First-principles data

1. Mn2NbN3 (space group Cmc2_1): r2SCAN computed smallest direct gap 1.35 eV
2. grumiplucite (Bi2HgS4): HSE06 computed smallest direct gap 1.70 eV; vs experiment: band gap 1.41 eV (powder, diffuse reflectance)
3. Ca2ThBr6 (space group P3m1): HSE06 computed smallest direct gap 1.34 eV
4. KNaS (space group P4/nmm): HSE06 computed smallest direct gap 3.54 eV
5. Li3In2AlSn3 (space group P3m1): HSE06 computed smallest direct gap 0.40 eV
6. Na2PdCl4 (space group P4/mmm): HSE06 computed smallest direct gap 2.82 eV
7. Na3MgSbO5 (space group C2/m): HSE06 computed smallest direct gap 4.63 eV
8. Pb2Cl3F (space group P42/mcm): HSE06 computed smallest direct gap 4.17 eV, calculated density 5.75 g cm⁻³, decomposition energy ΔE_d (compound minus competing phases) 96 meV/atom
9. LiReO4 (space group F-43m): PBE computed smallest direct gap 4.55 eV
10. Rb3IrBr6 (space group P2_1/c): r²SCAN+rVV10 computed smallest direct gap 2.22 eV
11. Li5CuO3 (space group Immm): r²SCANh computed smallest direct gap 3.87 eV, calculated density 2.89 g cm⁻³, decomposition energy ΔE_d (compound minus competing phases) 84 meV/atom
12. trirutile Fe2TeO6: r²SCAN+U computed smallest direct gap 2.30 eV
13. NaZnAs (space group P4/nmm): HSE06 computed smallest direct gap 1.22 eV
14. Li3ScCl6 (space group C2/m): HSE06 computed smallest direct gap 5.44 eV
15. MgMnO3 ilmenite: PBE computed smallest direct gap 1.99 eV
16. spinel CdAl2S4: r²SCANh computed smallest direct gap 3.60 eV, calculated density 3.60 g cm⁻³, decomposition energy ΔE_d (compound minus competing phases) 23 meV/atom; vs experiment: density 3.65 g/cm³ (spinel, metastable high-pressure phase, X-ray density); CdAl2S4 (I-4): band gap 3.82 eV (single crystal, 295 K, transmittance and reflectance)
17. TlI3 (space group Pnma): HSE06 computed smallest direct gap 2.30 eV
18. K2BaP6 (space group P6/mcc): PBEsol computed smallest direct gap 1.11 eV
19. CuGaSi2As4 (space group I-42m): HSE06 computed smallest direct gap 0.83 eV
20. NiRe2O8 (space group P-3m1): HSE06 computed smallest direct gap 4.96 eV
21. BaCu2Te2 (space group Pnma): HSE06 computed smallest direct gap 1.28 eV
22. KCrF3 (space group C2/m): r2SCAN computed smallest direct gap 1.54 eV
23. Mg2NbN3 (space group C2/c): HSE06 computed smallest direct gap 1.72 eV
24. Ba3Er4O9 (space group R3): HSE06 (remark: 4f levels left out) computed smallest direct gap 5.07 eV
25. Li2NiCl6 (space group P-31m): HSE06 computed smallest direct gap 1.50 eV
26. Cd2ICl3 (space group P-3m1): HSEsol computed smallest direct gap 4.06 eV, computed band gap including spin-orbit coupling 3.81 eV, calculated density 4.27 g cm⁻³, decomposition energy ΔE_d (compound minus competing phases) 7 meV/atom
27. Li2RuSbO6 (space group R-3): r2SCAN computed smallest direct gap 1.39 eV
28. Li2IBr (space group I-42d): HSE06 computed smallest direct gap 5.50 eV
29. Cs2LiYBi2 (space group Pmc21): HSE06 computed smallest direct gap 1.44 eV
30. TlLuS2 (space group P63/mmc): HSE06 computed smallest direct gap 3.03 eV
31. LuHfSbO6 (space group P321): r²SCANh computed smallest direct gap 5.45 eV, computed band gap including spin-orbit coupling 5.36 eV, calculated density 8.46 g cm⁻³, decomposition energy ΔE_d (compound minus competing phases) 41 meV/atom
32. Lu2SeO6 (space group P321): HSE06 computed smallest direct gap 4.67 eV, calculated density 7.91 g cm⁻³